Simulation summary

According to hybrid DFT (HSE06), Si53C (F-43m) has a theoretical band gap of 0.89 eV.

According to hybrid DFT (HSE06), Mo3VSb4O4F36 (P1, #1) has a theoretical band gap of 3.09 eV.

According to hybrid DFT (HSE06), BeHg4Te5 (I-4, #82) has a theoretical band gap of 0.70 eV.

According to hybrid DFT (HSE06), Ga4CaBaO8 (Imm2, #44) has a theoretical band gap of 4.96 eV.

At the hybrid DFT (HSE06) level, Cd4ZnTe5 (I-4) shows a theoretical band gap of 1.61 eV. Measurements on Cd0.8Zn0.2Te (alloy, F-43m) find an optical gap of 1.57 eV (300 K, transmission cut-on energy, optical transmission).

According to hybrid DFT (HSE06), Te2Se (P3m1, #156) has a theoretical band gap of 0.71 eV.

At the G0W0 with spin-orbit coupling level, SiSe (Pmna, #53) shows a theoretical band gap of 1.66 eV.

According to r2SCANh, Sb3AsTe6 (R3m, #160) has a theoretical band gap of 0.61 eV.

At the DFT (r2SCAN) level, PbFe6Si (P4/mmm, #123) shows a theoretical band gap of 0.00 eV.

At the r2SCAN+rVV10 level, Hf6ON2 (P-31m) shows a theoretical band gap of 0.00 eV.

According to optB86b-vdW, TaNb2Te6 (C2/m) has a theoretical band gap of 0.00 eV.

At the r2SCAN+rVV10 level, Fe2Sr2O5 (Pbam, #55) shows a theoretical band gap of 1.99 eV. In the lab, Fe2Sr2O5 (Ima2) shows a band gap of 2.0 eV (film, optical transmission edge).

At the r2SCAN+D4 level, BiSbS3 (Pnma, #62) shows a theoretical band gap of 1.41 eV.

At the hybrid DFT (HSE06) level, Nb4Ba4O11 (P4/mmm, #123) shows a theoretical band gap of 0.00 eV.

According to hybrid DFT (HSE06), TiScTlO4 (P4/nmm, #129) has a theoretical band gap of 2.99 eV.

According to HSE06 with spin-orbit coupling, SiSeS (Ima2, #46) has a theoretical band gap of 3.21 eV.

At the r2SCAN+rVV10 level, Sn2InAs (I-42d, #122) shows a theoretical band gap of 0.00 eV.

According to hybrid DFT (HSE06), Sn8Al15CuO32 (P1, #1) has a theoretical band gap of 1.41 eV.

At the OFR2 level, Fe3Si (Fm-3m) shows a theoretical band gap of 0.00 eV. In experiments on it, the band gap is 0 eV (metallic, no gap).

At the hybrid DFT (HSE06) level, ordered Ta0.5Nb0.5O2 (C2/c, #15) shows a theoretical band gap of 1.30 eV.

At the hybrid DFT (HSE06) level, Ga2Mg2Se4S (P-3m1, #164) shows a theoretical band gap of 1.63 eV.

At the hybrid DFT (HSE06) level, beta-SiB3 shows a theoretical band gap of 2.18 eV. Experimentally, SiB3 (Imma) has a band gap of 2.0 eV (diffuse reflectance).

At the rev-vdW-DF2 level, SnBrF (P4/nmm, #129) shows a theoretical band gap of 1.93 eV.

According to DFT (r2SCAN), NbTi3RbO9 (Pmn2_1, #31) has a theoretical band gap of 3.00 eV.